DFT results

1. Sc3SiN in P4/mbm: GGA-PBEsol volume 15.9 Å³ per atom
2. orthorhombic HfB in Cmcm, no. 63: DFT-LDA density of states within about 0.2 eV of the Fermi level 0.601 states/eV per atom, mean Fermi velocity 3.910 10⁵ m/s
3. rhombohedral KRhF$_6$ in R$\bar{3}$, no. 148, at 15 gigapascals: HSE06 hybrid DFT magnetic moment 0.25 μB per atom
4. tetragonal LaYAg$_2$ in P4/mmm, no. 123: HSE06 hybrid DFT (remark: doubtful: it includes the strain energy of another functional's geometry) formation energy -0.31 eV per atom
5. tetragonal Li$_2$Bi$_2$O$_2$SSe in P4mm, no. 99: r²SCAN+rVV10 (remark: without LO-TO splitting) highest zone-center phonon 496 cm⁻¹
6. tetragonal CaGeC in P4/nmm, no. 129: SOGGA (remark: doubtful: it includes the strain energy of another functional's geometry) formation energy 0.20 eV per atom
7. stannite Cu$_2$ZnSnSe$_4$: GGA-PBEsol volume 22.6 Å³ per atom; vs experimental value: volume = 22.93 Å³/atom (diffraction)
8. tetragonal Re$_3$Si$_4$ in I4/mmm, no. 139, at 8 gigapascals: GGA-PBEsol density of states within about 0.2 eV of the Fermi level 0.379 states/eV per atom
9. CsBeAs in C2/m: vdW-DF3-opt1 volume 27.9 Å³ per atom
10. Ni3Si in Pm-3m, +2% uniaxial strain along [110]: HSE06 hybrid DFT density of states within about 0.2 eV of the Fermi level 0.327 states/eV per atom, mean Fermi velocity 2.024 10⁵ m/s, energy relative to the unstrained cell 3.487 meV/atom, uniaxial stress, positive in tension 5.331 GPa
11. Cu2MnSiSe4 in I-42m, +0.8% biaxial strain in the (001) plane: PBEsol+DMFT largest lasting moment of a d shell in the paramagnet 4.828 μB, largest instantaneous moment of a d shell 4.846 μB
12. cubic W$_3$Ti in Fm$\bar{3}$m, no. 225: r2SCAN meta-GGA phonon-limited resistivity at 300 K 7.6 μΩ cm